## ordered KTa0.5Nb0.5O3 (space group Fm-3m, No. 225), Ba substituting for K (Ba_K), 1 in 8
PET-OMat-S (machine-learned potential) results
ΔE_sub: -2.2 eV

## Sc3In2GaN6 (space group C2/m), (010) surface, 9.6 Å film
PBEsol results
electron affinity χ: 3.5 eV

## polar orthorhombic ZrO2
r2SCAN+rVV10 results
mean atomic volume: 11 A^3/atom
lab value: volume 11.28 Å³/atom (diffraction)

## RhGe (space group Pnma)
vdW-DF-cx results
density of states within about 0.2 eV of the Fermi energy: 0.483 states/eV per atom

## CsRbSnIBr5 (space group Imm2, No. 44)
HSE06 results
remark: doubtful: it includes the strain energy of another functional's geometry
formation energy referenced to the F-43m phases of CsRbSnI6 and CsRbSnBr6: 3.778 meV atom⁻¹

## Al4PAsSb2 (space group R3m), (11-20) surface, 10.5 Å film
PBE results
IP: 5.0 eV

## LaTaO4(100) surface (space group I-4m2, No. 119), 10.0 Å film
r2SCAN results
IP: 5.7 eV

## YSi2TaO8 (space group I-4)
vdW-DF-C09 results
direction-averaged hole mass m_h (harmonic mean): 1.502 m0

## 3R-MoSe2, free-standing 2D crystal, 2 layers
PBE+D3(BJ) results
mean nearest-neighbour distance: 2.527 Å
separation of the outermost nuclei along the surface normal: 9.704 Å
mean spacing of neighbouring layers: 6.355 Å

## Co4SiGe3 (space group Cm), (010) surface, 9.1 Å film
r2SCAN results
computed bandgap energy: 0.0 eV

## Sn3WS4Se4 (space group P-6m2, No. 187)
rVV10 results
mean atomic volume: 23 A^3/atom

## Pb2HfTiO6 (space group P4mm)
HSE06 results
computed bandgap energy: 3.6 eV

## ordered Sn0.125Si0.875C (space group Cm, No. 8), neutral C monovacancy (V_C) (site 5 of 8), 32-atom cell, from the pure elements
SevenNet-0 (machine-learned potential) results
formation energy: 2.6 eV

## ordered Cs0.5Rb0.5CdBr3 (space group Fm-3m, No. 225)
PBE results
remark: doubtful: it includes the strain energy of another functional's geometry
formation energy referenced to the Pm-3m phases of CsCdBr3 and RbCdBr3: 0.397 meV atom⁻¹

## Mg3GaAlO6 (space group R3m)
r2SCAN results
a-axis lattice constant: 3.178 Å
lattice constant c: 40.70 Å

## MnS (space group R-3m, No. 166), Fe substituting for Mn (Fe_Mn), 1 in 14
RPBE results
total spin magnetic moment of the cell: 1 Bohr magnetons
largest local spin magnetic moment μ_spin: 4.068 Bohr magnetons